{"formula": "monoclinic YAlSe3", "sg": "C2/m, no. 12", "xc": "r²SCAN, of the electrons alone, at long wavelengths", "real part of the refractive index": 2.437, "birefringence δ": 0.065}
{"formula": "clinopyroxene MgGeO3", "sg": "C2/c, no. 15", "expt.": "MgGeO3 (Pbca): optical gap = 5.68 eV (polycrystal, 295 K, diffuse reflectance)", "xc": "DD-r²SCANH with spin-orbit coupling", "computed bandgap energy [eV]": 6.40}
{"formula": "cubic LiSrAlH6", "sg": "F-43m, no. 216", "xc": "DFT-r2SCAN", "static k value": 9.6}
{"formula": "trigonal SrLa2Pb2As4", "sg": "P-3m1, no. 164", "xc": "HSE06 with spin-orbit coupling", "E_inv (HSE06, negative for inverted bands) [eV]": -0.12}